Calculated properties

Within PET-OMat-S (machine-learned potential), Co2Ni3Al5 (Cmmm) is found to have a bulk modulus of 163 GPa.

Within rev-vdW-DF2, Si₃C₂Ge (P6₃mc, hexagonal) is found to have a lattice constant a of 3.028 Å, a lattice constant c of 21.07 Å, a density of 3.592 g/cm³ and a mean distance to the nearest neighbour of 1.980 Å.

Within PBE, Pb4Sn3S5Se2 (R3m) is found to have an energy of formation of -0.5 eV/atom.

Within PBEsol, BaSrSn₂S₆ (Imm2, orthorhombic) is found to have an energy of formation of -1.0 eV/atom.

Within LDA, CdZnSeTe (R3m, rhombohedral) (+2.4% biaxial strain in the (10-10) plane, other dimensions held) is found to have a lowest optical phonon at the zone centre (negative if imaginary) of 39.70 cm⁻¹.

SnSi₂ (Cm, monoclinic) (on the lattice of GeSi2) was studied in PET-MAD-S 1.6 (machine-learned potential), where its bulk modulus equals 132 GPa.

Within GW (G0W0 from PBE), t-hafnia is found to have a calculated smallest direct gap of 6.300 eV. When HfO2 (phase not stated) is measured, the smallest direct gap is 5.9 eV.

Within SCAN, Sc₄YN₅ (R3̄m, rhombohedral) (remark: doubtful: it includes the strain energy of another functional's geometry) is found to have an energy of formation of -2.2 eV/atom.

Within RPBE, Co₂Ni₂PtSi₃ (Pm, monoclinic) is found to have a volume of 13 Å³/atom.

Ag₆BiSbSe₆ (R3, rhombohedral) (+3% shear strain between [11-20] and [1-100]) was studied in HSE06@PBE, where its calculated band gap equals 1.4 eV.

Within LDA, GdAgGe (P6̄2m, hexagonal) (+1.6% biaxial strain in the (0001) plane, other dimensions held) is found to have a net moment of 2.3 μB/atom.

Within PBEsol, Ta2VC3 (C2/c) is found to have a density of states within about 0.4 eV of the Fermi level of 0.440 states/eV per atom.

cobalt (Fm3̄m, cubic) (+2.4% biaxial strain in the (001) plane) was studied in PW91, where its density of states within about 0.2 eV of the Fermi level equals 1.221 states/eV per atom, its mean Fermi velocity equals 3.599 10⁵ m/s, its spin polarisation near the Fermi level equals -74.62 % and its largest spin moment on one atom equals 1.740 μB. When Co (cubic close-packed (fcc), nanocrystalline, Fm-3m) is measured, the ordered moment is 1.8 μB (film, 21.6 nm, for Co, 300 K, SQUID magnetometry).

AuPd₉In₂ (Cmmm, orthorhombic) (at 6 GPa) was studied in r2SCAN (remark: doubtful), where its density of states within about 0.4 eV of the Fermi level equals 0.717 states/eV per atom.

Sr2ZrTiO6 (Fm-3m) was studied in PBE, where its density equals 5.124 g/cm³, its mean distance to the nearest neighbour equals 2.161 Å, its lattice constant a equals 8.102 Å and its shortest distance from Ti to another atom equals 1.972 Å.

Within PBE, Co₂CO (P6̄m2, hexagonal) (on the lattice of Cr2CO) is found to have a mean distance to the nearest neighbour of 2.018 Å and a mean distance from the Co site to its 6 nearest neighbours of 2.059 Å.

A sheet of CdTeMoO6 (-3% uniaxial strain in its plane, at right angles to a shortest lattice vector) was studied in PBE0@PBE, where its ionization energy equals 9.3 eV.

Co₅PdNi₄ (P3m1, trigonal) (-1.5% biaxial strain in the (0001) plane) was studied in SevenNet-0 (machine-learned potential), where its volume equals 11 Å³/atom.

Within PBE, an ultrathin sheet of GeSnS₂Se₂ (+2.4% biaxial strain in its plane) is found to have a mean electron mass of 0.32 m_e.

SiGe₇ (P4̄3m, cubic) (+0.8% biaxial strain in the (111) plane) was studied in PET-OMAD-S (machine-learned potential), where its volume equals 23 Å³/atom.

Pd₂Ge (P6₃/mmc, hexagonal) was studied in PBE, where its volume equals 15 Å³/atom.

indium monosulfide (Fm3̄m, cubic) was studied in PBEsol, where its density of states within about 0.2 eV of the Fermi level equals 0.486 states/eV per atom, its mean Fermi velocity equals 7.906 10⁵ m/s, its shear modulus (Hill average) equals 15.08 GPa, its Young's modulus (Hill average) equals 42.11 GPa, its elastic constant C11 equals 85.85 GPa and its elastic constant C12 equals 59.09 GPa.

Cd₃ZnS₄ (P3m1, trigonal) (-1.2% biaxial strain in the (0001) plane) was studied in PET-OMAD-S (machine-learned potential), where its volume equals 23 Å³/atom.

Within PBE, a sheet of ScGe2SbS5 (remark: doubtful) is found to have an electron affinity of 4.4 eV.

Within PBEsol, ZrSiO4 (P21/m) is found to have an energy of formation of -3.1 eV/atom. When ZrSiO4 (phase not stated) is measured, the formation enthalpy is -2033.4 kJ/mol (298 K).

Within PET-OMat-S (machine-learned potential), L10 iron platinum (P4/mmm, tetragonal) (remark: without LO-TO splitting) is found to have a top optical phonon of 242 cm-1.

Within PBE, Ni₆AlBi (Pmm2, orthorhombic) (remark: doubtful) is found to have a density of states within about 0.2 eV of the Fermi level of 0.766 states/eV per atom.

vacancy-ordered double perovskite Rb2SnBr6 (Fm-3m) was studied in AM05, where its calculated smallest direct gap equals 1.248 eV.

Ta₅TiC₆ (Cmmm, orthorhombic) (+0.75% uniaxial strain along [100]) was studied in PBEsol, where its calculated band gap equals 0.0 eV.

Within PBEsol, MgGeV₂O₈ (Amm2, orthorhombic) is found to have a calculated band gap of 0.7 eV.

Within PBEsol, GaVC₂ (P3m1, trigonal) (+1.5% uniaxial strain along [0001]) is found to have a lattice constant a of 3.364 Å, a lattice constant c of 9.484 Å, a density of 5.171 g/cm³, a mean distance to the nearest neighbour of 1.937 Å, a shortest distance from Ga to its first shell of neighbours of 1.977 Å and a longest distance from Ga to its first shell of neighbours of 2.089 Å.

Within RPBE, Cs2AuAsBr6 (Fm-3m) (on the lattice of Cs2AuAsCl6) is found to have a density of states within about 0.2 eV of the Fermi level of 0.112 states/eV per atom.